Task: estimate the r2SCAN+rVV10 result for Sb substituting for Pt (site 1 of 3) in a sheet of Pt4SSe7 (1 in 8).
Answer: maximum atom-resolved spin moment 0.091 Bohr magnetons

Q: What does r2SCAN+rVV10 give for NaCrSe2 [R-3m]?
A: The maximum atom-resolved spin moment is 3.135 Bohr magnetons.
As measured, it has an ordered moment of 2.3 μB (for Cr, neutron diffraction).

Q: What does GGA-PBEsol give for Co3Zn2O8 [P63mc, #186]?
A: The maximum atom-resolved spin moment is 0.605 Bohr magnetons.

Q: What does r²SCAN give for Mn2V2O7 [C2/m, #12]?
A: The maximum atom-resolved spin moment is 3.833 Bohr magnetons.
In the lab, Mn2V2O7 (alpha, triclinic, P-1) shows an ordered moment of 5.19 μB (single crystal, for Mn, 4 K, single-crystal neutron diffraction refinement).